Computed values

When FeV (P2_1/m) is calculated with CHGNet 0.3.0 (machine-learned potential) (remark: not the ground state), the average volume per atom is 12.1 Å^3/atom. In experiments on FeV (Pm-3m), the volume is 12.32 Å³/atom (diffraction).
We ran DFT-HSE06 on ZnPd2Cr (Fmmm) and found that its calculated VBM–CBM gap is 0.00 eV.
When PtNi (P4/mmm) (in the unit cell of RuPt) is calculated with AM05, the lowest Γ-point phonon frequency excluding acoustic modes (imaginary reported as negative) is 118.8 1/cm.
We ran DFT-r2SCAN on ordered TaW0.5Mo0.5C2 (P3m1) and found that its electronic density of states near the Fermi level (within about 0.2 eV) is 0.591 states/eV per atom.
When ZnBeTe2 (P-4m2) (+0.75% uniaxial strain parallel to [001]) is calculated with DFT-PBEsol, the average volume per atom is 25.0 Å^3/atom.
When Cu2ZnSnS4 (I-42m) (+0.75% uniaxial strain along [100]) is calculated with PET-OMat-S (machine-learned potential), the elastic strain energy is 0.182 meV/atom and the stress along the uniaxial loading direction (positive for tension) is 0.376 GPa.
When Zr3Te2 (I4/mmm) is calculated with r2SCAN+D3(BJ), the E_f is -0.87 eV atom⁻¹.
We ran DFT-r2SCAN on InPtRh2 (P4/mmm) and found that its ρ is 13.86 g/cc, its mean NN distance is 2.772 Å, its lattice parameter along the a axis is 4.026 Å, its c-axis length is 3.813 Å and its mean distance d_avg of the 12 nearest atoms from the In site is 2.797 Å.
We ran DFT-PBEsol on anatase-type SnO2 (I4_1/amd) and found that its direction-averaged lattice contribution to the thermal conductivity at 300 K is 19.41 W/m-K, its κL perpendicular to c at 300 K is 22.01 W/m-K, its c-axis κ_lat at 300 K is 14.19 W/m-K and its lattice thermal conductivity (κxx + κyy + κzz)/3 at 300 K with one isotope per element is 19.86 W/m-K. When SnO2 (P42/mnm) is measured, the thermal conductivity is 30.3 W/(m K) (ceramic, 311 K, 98% SnO2, bulk density 6.62 g/cm3) and the thermal conductivity is 98 W/(m K) (along c, 300 K). When SnO2 (rutile, P42/mnm) is measured, the thermal conductivity is 55 W/(m K) (in the basal plane).
When Na8SeS3 (Pm-3m) is calculated with DFT-HSE06 (remark: doubtful: it includes the strain energy of another functional's geometry), the energy relative to the composition-weighted average of Na2Se and Na2S in their Fm-3m forms is 3.637 meV/atom.
We ran DFT-PBEsol on ordered Cd0.75Zn0.25Te (I-42m) (remark: without LO-TO splitting) and found that its highest phonon wavenumber at q = 0 (without LO–TO splitting) is 174 1/cm.
When In4CuP4Se (R3m) is calculated with DFT-r2SCAN, the lowest Γ-point phonon frequency excluding acoustic modes (imaginary reported as negative) is 32.29 1/cm.